DFT results

## trigonal Au3CsO2 (No. 164)
PBE results
D_calc: 7.230 g cm⁻³
average distance from each atom to its closest neighbor: 2.355 angstrom
a: 6.177 angstrom
average nearest-neighbor distance at the 2-coordinate Au site: 2.042 angstrom

## trigonal Nb4BCS2 (No. 164)
PBEsol results
a: 3.298 angstrom
lattice constant c: 11.50 angstrom
D_calc: 7.028 g cm⁻³
average distance from each atom to its closest neighbor: 2.305 angstrom

## HfZrO4 (P21/m), +2.25% shear strain between [001] and [010]
PBE results
average distance from each atom to its closest neighbor: 2.066 angstrom
minimum first-shell distance around Zr: 2.076 angstrom
maximum first-shell bond length around zirconium: 2.084 angstrom

## tetragonal Hf4PbSrBa2O12 (No. 139), uniaxially strained by -1.6% along [100]
r2SCAN results
E_strained − E_unstrained: 3.006 meV per atom
uniaxial normal stress (compression negative): -4.202 GPa

## BiSb5Te9, freestanding sheet, uniaxial ε = +1% along the shortest lattice translation
PBE results
CBM depth below vacuum: 4.47 eV

## orthorhombic Sn2CGe (No. 25)
rev-vdW-DF2 results
remark: doubtful: it relaxed to a cell whose proportions differ from the given one's by over 8%
electronic density of states near the Fermi level (within about 0.2 eV): 0.322 states/eV per atom
average electron speed at the Fermi level: 7.035 10⁵ m/s

## trigonal Ga2NAs (No. 156), sheared by +1.5% between the [11-20] and [1-100] axes
PBE results
average distance from each atom to its closest neighbor: 2.137 angstrom
minimum first-shell distance around Ga: 1.964 angstrom
maximum first-shell bond length around gallium: 2.447 angstrom

## β-AgLi (No. 221)
r2SCAN results
Poisson's ratio (Voigt–Reuss–Hill average): 0.372

## monoclinic HgCd5Te6 (No. 12), at a pressure of 3 GPa
LAK results
remark: doubtful
electronic density of states near the Fermi level (within about 0.4 eV): 0.186 states/eV per atom

## rhombohedral TaLaBa2O6 (No. 148)
PBEsol results
formation energy: -3.17 eV/atom

## hexagonal lanthanum oxide (La2O3) (No. 191), relaxed from P-62m
AM05 results
calculated direct gap Eg,dir: 2.071 eV
experiment: La2O3 (C-form, Ia-3): optical gap = 5.6 eV (film, onset of strong absorption, UV absorption edge)

## orthorhombic MnMgSeTe (No. 25)
LDA results
remark: not the ground state
harmonic mean of the directional hole effective masses: 0.364 m₀
highest spin magnetic moment among all atomic sites: 4.383 μB

## rhombohedral Sc2SnTe4 (No. 166), lattice fixed to that of GeSc2Te4
rVV10 results
average distance from each atom to its closest neighbor: 2.955 angstrom
average nearest-neighbor distance at the 6-coordinate Sn site: 3.150 angstrom

## CuPt-ordered InGaSb2 (R3m), +2% uniaxial strain along [11-20], other dimensions held
PBEsol results
average distance from each atom to its closest neighbor: 2.704 angstrom
minimum first-shell distance around In: 2.790 angstrom
maximum first-shell bond length around indium: 2.830 angstrom

## Ta5WN3 (Cm), -3% biaxial strain in the (100) plane
r2SCAN results
maximum first-shell bond length around nitrogen: 2.161 angstrom
perpendicular strain ε⊥ along the (100) normal: 2.571 %

## tetragonal Ta2HfC3 (No. 139)
MACE-MPA-0 (machine-learned potential) results
G_Hill: 231.0 GPa
modulus of elasticity (Hill average): 566.0 GPa
elastic tensor component C11: 645.6 GPa
elastic tensor component C12: 230.8 GPa
elastic tensor component C13: 155.7 GPa
elastic tensor component C33: 714.0 GPa

## monoclinic GaInO3 (No. 12)
HSE06@PBE results
calculated direct gap Eg,dir: 2.740 eV
experiment: band gap = 3.3 eV (β-Ga2O3 type, approximate)

## hcp Co (P63/mmc), -3% biaxial strain in the (0001) plane
MEAM (force field) results
volume per atom: 10.6 A^3/atom
experiment: unstrained Co (P63/mmc): volume = 11.08 Å³/atom (diffraction)

## WSi3C4 (P3m1)
PET-MAD-S 1.6 (machine-learned potential) results
G_Hill: 135.4 GPa
modulus of elasticity (Hill average): 338.1 GPa
elastic tensor component C11: 429.1 GPa
elastic tensor component C12: 131.2 GPa
elastic tensor component C13: 99.94 GPa
elastic tensor component C33: 495.3 GPa

## trigonal Zn4S3Te (No. 156)
r2SCAN+D3(BJ) results
volume per atom: 21.2 A^3/atom

## rhombohedral AlInMgO4 (No. 160), uniaxially strained by +2% along [1-100]
PBE+D3(BJ) results
remark: doubtful
harmonic mean of the directional hole effective masses: 2.829 m₀

## hexagonal silica (SiO2) (No. 180), (10-10) plane strained biaxially by -3%
Vashishta (force field) results
E_strained − E_unstrained: 7.578 meV per atom
mean in-plane stress σ∥ (positive = tensile): -3.115 GPa

## monoclinic Al4In2NP5 (No. 8), uniaxially strained by +0.75% along [100]
r2SCAN results
volume per atom: 20.2 A^3/atom

## rhombohedral bismuth ferrite (BiFeO3) (No. 160), at a pressure of 4 GPa
MACE-MPA-0 (machine-learned potential) results
volume per atom: 13.1 A^3/atom
experiment: BiFeO3 (R3c) at ambient pressure: volume = 12.48 Å³/atom (diffraction)